DFT results

At the PBEsol level, ZrW3N4 (Pm-3m) shows a calculated band gap of 0.00 eV.
When unstrained CdTe (cubic, F-43m) is measured, the band gap is 1.44 eV (direct). At the PBE level, sphalerite-type CdTe ((001) in-plane biaxial strain of +2.4%, no out-of-plane cell relaxation) shows a calculated band gap of 0.38 eV.
Measurements on unstrained OZn (zinc blende, F-43m) find a band gap of 3.27 eV. According to GW (G0W0 from PBE), OZn (F-43m) (biaxial ε∥ = -2%, (001) plane) has a calculated band gap of 1.79 eV.
According to r2SCAN0, cubic SrF2 (Fm-3m) has a calculated band gap of 10.21 eV.
According to HSE06@PBE, SnSiO4 (Cmmm) has a calculated band gap of 4.04 eV.
At the GW (G0W0 from PBE) level, As2BGa (P-4m2) shows a calculated band gap of 0.89 eV.
According to LAK, ScAlN2 (R-3m) (+3.38% shear strain between [0001] and [11-20]) has a calculated band gap of 1.38 eV.
At the PBE level, breithauptite (NiSb) (P63/mmc) (at 10 GPa) shows a calculated band gap of 0.00 eV.
At the r2SCAN level, AsBaLi (P-6m2) (1.5 GPa) shows a calculated band gap of 0.98 eV.
At the PBE level, ScInN2 (P-4m2) (+1% biaxial strain in the (001) plane, other dimensions held) shows a calculated band gap of 1.16 eV.
At the WC level, cubic BiK3 (at the lattice parameters of K3Sb) shows a calculated band gap of 0.49 eV.
When B2Y (P6/mmm) is measured, the band gap is 0 eV (metallic, no gap). According to r2SCAN, B2Y (I4/mmm) has a calculated band gap of 0.00 eV.
In experiments on unstrained BaCu2S2 (α, Pnma), the band gap is 2.3 eV. According to r2SCAN+rVV10, β-BaCu2S2 (biaxial ε∥ = +2%, (001) plane) has a calculated band gap of 0.49 eV.
At the PBEsol level, LaPd2 (P6/mmm) (at the lattice parameters of LaCu2) shows a calculated band gap of 0.00 eV.
When unstrained SSc (Fm-3m) is measured, the band gap is 0 eV (a metal, no gap). According to optB86b-vdW, rock-salt SSc (Fm-3m) (+1.6% uniaxial deformation along [001]) has a calculated band gap of 0.00 eV.
In experiments on unstrained LaC2 (I4/mmm), the band gap is 0 eV (a metal, no gap). According to PBEsol, tetragonal LaC2 (I4/mmm) (-1.2% biaxial strain in the (001) plane) has a calculated band gap of 0.00 eV.
At the GW (G0W0 from PBEsol) level, Bi2CaMg2 (P-3m1) shows a calculated band gap of 1.03 eV.
At the PBEsol level, Ga3NP2 (I-4m2) ((001) in-plane biaxial strain of +1.5%, no out-of-plane cell relaxation) shows a calculated band gap of 0.24 eV.
At the PBE level, C4HfTa3 (I4/mmm) (at the lattice parameters of Ta3NbC4) shows a calculated band gap of 0.00 eV.
According to AM05, CaN2Sn (R-3m) has a calculated band gap of 0.21 eV.
In the lab, LiPZn (half-Heusler, F-43m) at ambient pressure shows a band gap of 2.04 eV. At the r2SCAN level, half-Heusler LiPZn (8 GPa) shows a calculated band gap of 1.42 eV.
Experiment gives BiKS2 (R-3m) a band gap of 1.55 eV (powder, diffuse reflectance). At the PBE level, BiKS2 (R-3m) shows a calculated band gap of 1.50 eV.
At the r2SCAN+rVV10 level, MoRuRhAl (P4mm) shows a calculated band gap of 0.00 eV.
Experiment gives Mg0.5Zn0.5O (alloy) a band gap of 4.5 eV (film, metastable solid solution). At the PBEsol level, ordered Mg0.5Zn0.5O (P-6m2) ((0001) in-plane biaxial strain of +2%, no out-of-plane cell relaxation) shows a calculated band gap of 1.01 eV.
Measurements on unstrained CaSe (NaCl type, Fm-3m) find a band gap of 3.85 eV (single crystal, 2 K, indirect, X conduction band to Γ valence band). At the PBE0@PBE level, CaSe (Fm-3m) (on the lattice of CaS) shows a calculated band gap of 3.35 eV.
According to PBE, tetragonal O3PbTi (P4mm) (remark: doubtful: it relaxed to a cell whose proportions differ from the given one's by over 8%) has a calculated band gap of 1.92 eV.
In the lab, SeZn (F-43m) shows a band gap of 2.7 eV (zincblende, 298 K). At the LDA level, sphalerite SeZn shows a calculated band gap of 1.25 eV.
At the GLLB-SC level, C2HfSi (P3m1) (at the lattice parameters of TiSiC2) shows a calculated band gap of 2.23 eV.
At the PBE level, SrCd2Sb2 (P-3m1) shows a calculated band gap of 0.00 eV.
Experiment gives ClLi (Fm-3m) a band gap of 9.4 eV (NaCl structure). According to PBE0@PBE, rock-salt ClLi has a calculated band gap of 8.67 eV.
As measured, unstrained PtS (P42/mmc) has an optical gap of 0.8 eV (298 K). According to LDA, PtS (P4_2/mmc) (-1.5% uniaxial deformation along [001]) has a calculated band gap of 0.58 eV.
According to PBE, MgTi2 (P6_3/mmc) (at the lattice parameters of Ti2Ga) has a calculated band gap of 0.00 eV.